Computed values

Cu3Sc7Ge4W12S42 (P1), (001) surface | r²SCAN | surface energy per unit area: 0.07 J m⁻²
thallium sulfide Tl2S (P63/mmc, no. 194) | optB86b-vdW | cell volume per atom: 30.6 A^3/atom; vs observed: Tl2S (R3): volume 28.91 Å³/atom (diffraction)
Sc3Al3C2O5 (P63/mmc, no. 194) | r2SCAN+rVV10 | shear modulus G: 124 GPa | Young's modulus: 309 GPa
TlBaPrSc2Se2S4 (Cc, no. 9) | r²SCAN | shear modulus G: 25 GPa | Young's modulus: 65 GPa
bismuth nickel oxide BiNi6O8 (Fm-3m, no. 225) | r²SCAN | calculated E_gap: 0.00 eV
magnesium zinc tin antimonide Mg5ZnSn6Sb12 (I-4, no. 82), (110) face | r²SCAN (remark: perhaps lowered by a distortion) | surface energy per unit area: 0.50 J m⁻²
strontium iron nickel phosphide SrFe3NiP12 (R-3, no. 148) | r²SCAN | shear modulus G: 135 GPa | Young's modulus: 313 GPa
magnesium indium arsenide Mg5InAs (P4/mmm, no. 123) | r2SCAN+rVV10 | formation energy: -0.19 eV/atom